Calculated properties

* InGa₃PBi₃ (R3m): PBE density of states N(E) averaged over approximately EF ± 0.4 eV 0.170 states/eV per atom
* Fe-Co-Ni compound FeCo₂Ni₃ (P4mm): EAM (force field) bulk modulus B0 167 GPa
* WMoSe4 (C2/m), sheet, 2 layers: PBE+D3(BJ) cleavage energy Ecl 0.6 J m⁻²
* Ge₃SSeTe (P3m1), ultrathin sheet, 1 layer: r²SCAN+rVV10 (remark: doubtful) E_vac − E_VBM 5.7 eV
* aluminum tantalum vanadium oxide (Al₂TaVO₈) (I4̄): r2SCAN density 5.993 g cm⁻³, mean distance to the closest neighbouring atom 1.788 Å, cell length a 4.657 Å, unit-cell edge length c 10.57 Å, average distance d_avg from Al to the 8 nearest atoms 2.168 Å
* w-BN (P63mc), (11-20) surface, 7.7 Å film: non-SCC DFTB+LJ (tight binding) calculated E_gap 4.6 eV; vs measured: bulk BN (phase not stated): band gap = 6.0 eV (indirect)
* lithium titanium molybdenum oxide (Li₂TiMoO₆) (R3), Zn dopant on a Li site (ZnLi) (6-fold site), 25% Zn: PW91 calculated energy of the lowest unoccupied state relative to the highest occupied state 0.000 eV
* SnGeBr₂I₂ (P2/m), ultrathin sheet, 2 layers: rVV10 mean distance to the closest neighbouring atom 2.974 Å, thickness between the outermost atoms 10.59 Å, average layer spacing d_avg 6.662 Å
* Bi₂Te₂S, neutral Te vacancy defect (VTe) in a sheet, 35-atom cell: r2SCAN conduction band minimum below the vacuum level 4.4 eV
* Pt₂GeSi (Pmc2₁), (010) surface, 11.9 Å film: revPBE E_vac − EF 4.4 eV
* IrPtSi2 (P21/m), (010) surface, 3.6 Å film: PBEsol mean distance to the closest neighbouring atom 2.350 Å, height difference between the highest and lowest nuclei in the film 2.427 Å, minimum nearest-neighbour distance 2.340 Å
* magnesium zinc oxide (MgZn₃O₄) (Pm3̄m), neutral Mg antisite on the Zn site (MgZn), 32-atom cell: HSE06@PBE calculated widest DOS gap near the Fermi level EF 3.175 eV, calculated energy of the lowest unoccupied state relative to the highest occupied state 3.175 eV; vs measured: MgZn3O4 (alloy, P63mc): band gap = 3.83 eV (film, optical absorption)
* HfS2, neutral Hf vacancy in a sheet, 36-atom cell: HSE06 (remark: doubtful: the step to a band edge, which was taken from another method's bands, may not hold here) E_vac − EF 6.7 eV
* lithium aluminum bromide (LiAlBr₄) (Cmmm): PBEsol calculated widest DOS gap near the Fermi level EF 2.444 eV, calculated energy of the lowest unoccupied state relative to the highest occupied state 2.444 eV
* cobalt nickel silicide (CoNiSi₄) (R3̄m), (101̄0) surface, 4.4 Å film: r2SCAN density of states N(E) averaged over approximately EF ± 0.2 eV 0.393 states/eV per atom
* PtNiGeSi (Pmc2₁), (010) surface, 11.8 Å film: PBEsol surface energy 2.0 J m⁻²
* Pb2SSe (R-3m), P substituting for S, 14.3% P: PBEsol calculated energy of the lowest unoccupied state relative to the highest occupied state 0.000 eV
* scandium gallium oxide (ScGaO₃) (R3c), (112̄0) surface, 7.8 Å film: PBE mean distance to the closest neighbouring atom 1.936 Å, height difference between the highest and lowest nuclei in the film 7.087 Å, minimum nearest-neighbour distance 1.814 Å
* niobium phosphide (NbP) (I4₁md), (110) surface, 4.7 Å film: PW91 (remark: doubtful: it includes the strain energy of another functional's geometry) surface energy 2.0 J m⁻²
* vanadium tungsten molybdenum sulfide (V₂WMoS₈) (Pmm2), neutral W antisite on the vanadium site (W(V)) (site 1 of 2), 24-atom cell: PBE+D3(BJ) average nearest-neighbor outward relaxation at the defect site 0.044 Å, maximum change in position of a host atom 0.048 Å
* Al₂PAs (R3m), neutral native P interstitial (Pᵢ), under +1.2% of biaxial strain in the (0001) plane ({111} on the underlying cubic axes), 28-atom cell: r²SCANh (remark: doubtful) calculated widest DOS gap near the Fermi level EF 0.817 eV
* scandium aluminum nitride (ScAlN₂) (C2/m): PBEsol cell length a 10.03 Å, cell length b 3.022 Å, unit-cell edge length c 5.259 Å
* WGeSi (I4mm): LDA (remark: doubtful: the average over energy may be far from the value at the Fermi level itself, and can even change the other way) density of states N(E) averaged over approximately EF ± 0.4 eV 0.199 states/eV per atom
* Ga₄P₃As (R3̄m), neutral Ga vacancy defect (VGa) (next to 1 Ga and 3 P), 32-atom cell: TASK (remark: doubtful: the moment doesn't fit the electron count, so bands are partly filled on this k-mesh) total spin magnetic moment of the cell 0.556 μ_B, largest local magnetic moment (spin contribution) 0.065 μ_B